LDA run on YPd2Si2 (space group I4/mmm) finished: V/N = 16.3 Å³/atom
HSE06 run on ZrIr2Pt (space group Cmmm) finished: V/N = 15.5 Å³/atom
r²SCAN run on Sr3SiO5 (space group P-43m) finished: V/N = 15.9 Å³/atom; vs expt.: Sr3SiO5 (P4/ncc): volume = 14.45 Å³/atom (diffraction)
BLYP run on LiO (space group P42/mnm), -0.8% uniaxial strain along [100] finished: V/N = 10.2 Å³/atom; vs expt.: unstrained LiO (P63/mmc): volume = 8.47 Å³/atom (diffraction)
r²SCAN run on ScInS2 (space group P63/mmc) finished: V/N = 22.5 Å³/atom
GGA-PBEsol run on TiNi2 (space group Cmcm) finished: V/N = 11.9 Å³/atom
HSE06 run on MgZnTh2N4 (space group Pmm2) finished: V/N = 15.6 Å³/atom
r2SCAN+D3(BJ) run on CuSeO3 (space group P-1), at 6 GPa (remark: not the ground state) finished: V/N = 11.7 Å³/atom; vs expt.: CuSeO3 (P21/c) at ambient pressure: volume = 13.36 Å³/atom (diffraction)
HISS run on W2Mo2Si5Ge3 (space group I4mm) finished: V/N = 13.7 Å³/atom
optB88-vdW run on BeCd4S5 (space group I-4) finished: V/N = 23.0 Å³/atom
OFR2 run on Nb3Ru (space group Fm-3m), at 15 GPa finished: V/N = 15.4 Å³/atom
GGA-PBEsol run on ordered In0.25Ga0.75N (space group R3m) finished: V/N = 12.4 Å³/atom
r2SCAN+D3(BJ) run on CdZn2HgSeTe3 (space group Cm), +2% biaxial strain in the (001) plane finished: V/N = 30.1 Å³/atom
r²SCAN run on ordered Mg0.2Hg0.8S (space group I-4m2) finished: V/N = 25.3 Å³/atom
PET-MAD-S 1.6 (machine-learned potential) run on Tl2AsPF8 (space group C2) finished: V/N = 18.3 Å³/atom
GGA-PBEsol run on Mg2CdSc6In3 (space group C2/m), +1.2% biaxial strain in the (100) plane finished: V/N = 21.9 Å³/atom
mBEEF run on LaScSi (space group P4/nmm) finished: V/N = 25.3 Å³/atom
r2SCAN+SOC run on CuAgAl2Se2Te2 (space group P1) finished: V/N = 25.9 Å³/atom
HSE06 run on VNi2Si2 (space group I4/mmm) finished: V/N = 12.2 Å³/atom
PBEsol+D3 run on Al2BAs3 (space group Imm2), -0.5% biaxial strain in the (100) plane finished: V/N = 19.1 Å³/atom
GAM run on Cs2Ge2O3 (space group R-3m) finished: V/N = 26.1 Å³/atom
GGA-PBEsol run on Fe3Sn2Pb (space group Amm2) finished: V/N = 17.9 Å³/atom
Stillinger-Weber (force field) run on Cd3Zn3S2Se4 (space group P3m1), +1.6% uniaxial strain along [1-100] finished: V/N = 24.3 Å³/atom
optB88-vdW run on Ag2AsS3 (space group Imm2), -3% biaxial strain in the (100) plane finished: V/N = 22.0 Å³/atom